Computed values

formula	space group	system	theory	remark	result	measured
Mn5Co6Si	Immm	(001) surface, 11.9 Å film	PBEsol+DMFT	-	maximum long-time d-shell magnetic moment in the paramagnetic phase 3.692 μB; largest instantaneous d-shell magnetic moment 3.823 μB	-
AgCd2AlSe4(100)	#121	thickness t = 15.0 Å	DFT (r2SCAN)	-	computed bandgap 1.22 eV	-
Nb3Mo3PbGe	#146	-	DFT (PBEsol)	-	mean atomic volume 16.7 A^3/atom	-
Rh4Pt5Zn(110)	#123	thickness t = 7.7 Å	DFT (LDA)	doubtful: it includes the strain energy of another functional's geometry	surface energy per unit area 2.59 J m-2	-
hexagonal niobium disilicide	-	-	DFT (PBEsol)	-	mean atomic volume 14.4 A^3/atom	volume 14.60 Å³/atom (diffraction)
LaYSc2O8	#8	-	SevenNet-0 (machine-learned potential)	-	speed of sound (shear waves, polycrystal) 2.821 km/s; elastic Debye temperature θD 405.6 K	-
pyrite-type ruthenium dioxide	-	W_Ru defect, 1 of 8 replaced	DFT (r2SCAN)	-	lattice parameter a 4.861 angstrom; mean distance between the dopant and its 6 nearest neighbours 1.946 angstrom; change in cell volume per atom 1.406 %	-
HfMoSb4	#8	As_Sb defect (next to 3 Hf and 2 Mo), 1 of 32 replaced	DFT (r2SCAN)	-	lattice parameter a 10.28 angstrom; cell length b 3.661 angstrom; c lattice constant 8.422 angstrom; mean distance between the dopant and its 5 nearest neighbours 2.838 angstrom; change in cell volume per atom -0.647 %	-
Bi6Sb4SeS	#12	-	r2SCAN+rVV10	-	formation enthalpy -0.04 eV atom⁻¹	-
Cu2CdSiS4	Pmn21	Ge substituting for Si, 1 in 4	DFT (LDA)	doubtful: it includes the strain energy of another functional's geometry	substitutional energy 0.92 eV	-
Pd5AuCu2	#139	Cd_Cu defect, doped with 25% cadmium	DFT (r2SCAN)	-	lattice parameter a 5.541 angstrom; c lattice constant 7.773 angstrom; mean distance between the dopant and its 12 nearest neighbours 2.794 angstrom; change in cell volume per atom 3.101 %	-
scheelite-type praseodymium arsenate	-	-	TASK	-	largest single-site spin moment (m_max) 1.837 μB	-
CoPdNi	#12	-	HISS	-	magnetic moment 1.11 μ_B/atom	-
HfNiGe(010)	#62	thickness t = 3.8 Å	r2SCAN+rVV10	-	density of states N(E) averaged over approximately EF ± 0.2 eV 0.484 states/eV per atom	-
tetragonal CePdAl3	-	-	PET-OMat-S (machine-learned potential)	-	bulk elastic modulus 86 GPa	-
Cd3Hg2SeS4	#44	-	hybrid DFT (HSE06)	-	formation enthalpy -0.53 eV atom⁻¹	-
HgZn2S3(010)	#43	thickness t = 5.9 Å	DFT (r2SCAN)	-	ionization potential (IP) 6.03 eV	-
Ca2Pt3PdAl4	#115	V_Pt⁰ defect (4-fold site), 40-atom cell, chemical potentials of the pure elements	DFT (r2SCAN)	-	defect formation enthalpy ΔHf 2.37 eV	-
Sc2InAlN4	P4mm	(110) surface, 8.9 Å film	DFT (PBEsol)	-	EA 3.03 eV	-
K4CdCl6 (potassium hexachlorocadmate)	#167	Cd_i⁰ defect, 44-atom simulation cell	hybrid DFT (HSE06)	doubtful	computed widest band gap in the vicinity of the Fermi level 2.892 eV	-
Y7Au2Te2	#44	-	r2SCAN+rVV10+SOC	-	density of states N(E) averaged over approximately EF ± 0.4 eV 0.834 states/eV per atom	-
SnSiGe2	#160	Ga_Sn defect (site 2 of 2), 1 of 8 replaced	PET-OMAD-S (machine-learned potential)	-	substitutional energy -0.23 eV	-
Ba2Mn2As2O	C2/m	neutral H interstitial, 28-atom cell	vdW-DF	-	total spin magnetic moment of the cell 1 μB; largest single-site spin moment (m_max) 3.840 μB	-
Mn4Ir2Co4NiPdGa4	#121	-	DFT (r2SCAN)	-	magnetic moment 1.19 μ_B/atom	-
GdCuIn	#189	-	MACE-MPA-0 (machine-learned potential)	-	lowest optical phonon frequency at Γ (imaginary shown as negative) 76.58 cm-1	-
CrTi3C3N	Cm	neutral N vacancy, 32-atom cell	PBEsol+DMFT	-	maximum long-time d-shell magnetic moment in the paramagnetic phase 1.241 μB; largest instantaneous d-shell magnetic moment 2.218 μB	-
Ti3CoPd2	#123	-	DFT (PBEsol)	-	density of states N(E) averaged over approximately EF ± 0.4 eV 1.211 states/eV per atom; near-EF spin polarization 1.87 %; largest single-site spin moment (m_max) 0.240 μB	-
Co2Sn3	#194	-	optB86b-vdW	doubtful: it includes the strain energy of another functional's geometry	formation enthalpy -0.07 eV atom⁻¹	-
La2Se3 (lanthanum(III) selenide)	#167	-	PET-OMat-S (machine-learned potential)	-	mean atomic volume 33.8 A^3/atom	-
Ni3Al	P63/mmc	neutral Al-on-Ni antisite, 24-atom cell, Ni-rich	hybrid DFT (HSE06)	doubtful: it includes the strain energy of another functional's geometry	defect formation enthalpy ΔHf 0.82 eV	-
Po2Bi2Se	R-3m	-	r2SCAN+D3(BJ)	-	lattice parameter a 4.370 angstrom; c lattice constant 31.09 angstrom	-
Zr2Nb	#129	V_Zr⁰ defect (13-fold site), in the niobium-rich limit, using a cell of 24 atoms	DFT (r2SCAN)	-	defect formation enthalpy ΔHf 2.81 eV	-